In experiments on unstrained NbSe2 (P-6m2), the volume is 21.56 Å³/atom (diffraction). At the GFN1-xTB (tight binding) level, 1T-NbSe$_2$ (uniaxial [11$\bar{2}$0] strain of -2.4%) shows a volume per atom of 17.1 Å³ per atom. According to LDA, AgH4WNTe4 (space group I-4) has a volume per atom of 19.7 Å³ per atom.